Simulation summary

PdMnO4 in P2_12_12, orthorhombic | HSE | computed Eg 2.1 eV
Au2CdSiTe4 in I-42m, tetragonal | HSE06+D3 | computed Eg 0.5 eV
W2Na2O7 in P2_1, monoclinic | HSE | computed Eg 3.7 eV
Al4IrMn in Pmmm, orthorhombic | r²SCAN | computed Eg 0.0 eV
Se2S4O6F2 in P-1, triclinic | HSE06+D3 | computed Eg 2.3 eV
ZnIr2Os2Ti2Si in R-3m, rhombohedral | r²SCAN | computed Eg 0.0 eV
CuN3 in I41/amd | HSE | computed Eg 2.0 eV; vs observed: CuN3 (I41/a): band gap 4.17 eV
TaHfAlO6 in P2_1/c, monoclinic | HSE | computed Eg 5.0 eV
Al2Co4MnSc in I4_1/amd, tetragonal | r²SCAN | computed Eg 0.0 eV
BaGeSi in P3m1, trigonal | DD-RSH-CAM with spin-orbit coupling | computed Eg 0.7 eV
CaSiAs2 in Pna2_1, orthorhombic | r²SCAN | computed Eg 1.6 eV
AlPtTa in P6_3/mmc, hexagonal | HSE | computed Eg 0.0 eV
As2S3 in P3_1, trigonal | HSE | computed Eg 2.1 eV; vs observed: As2S3 (amorphous): optical gap 2.3 eV (approximate one-photon absorption edge)
AgCs2 in P2_1/m, monoclinic | r²SCAN | computed Eg 0.0 eV
NbScO4 in I4_1md, tetragonal | DD-RSH-CAM with spin-orbit coupling | computed Eg 5.1 eV; vs observed: NbScO4 (P2/c): optical gap 4.8 eV (from a fit with excitons, not a Tauc plot, at room temperature, by diffuse reflectance, on a powder)
ZnAs2 in Pna2_1, orthorhombic, start: r²SCAN | GW (G0W0 from r2SCAN) | computed Eg 1.8 eV; vs observed: ZnAs2 (P21/c): band gap 0.9 eV (298 K)
Te3S in P3_121, trigonal | HSE | computed Eg 1.1 eV
Sc3TeSe in P21/m | r²SCAN | computed Eg 0.0 eV
TiBeLa3S7 in P6_3, hexagonal | r²SCAN | computed Eg 0.2 eV
Al2Ba3Sb4 in Pnnm, orthorhombic | HSE | computed Eg 0.7 eV
PbGe2Te3 in P3m1, trigonal | HSE | computed Eg 1.0 eV
Hf3C2N in Immm | r²SCAN | computed Eg 0.0 eV
SiC in P63 | HSE | computed Eg 3.3 eV; vs observed: SiC (3C): band gap 2.3 eV (indirect; same value listed for 0 K and room temperature)
Rb2MgI4 in P21/m | r2SCAN+rVV10 | computed Eg 4.2 eV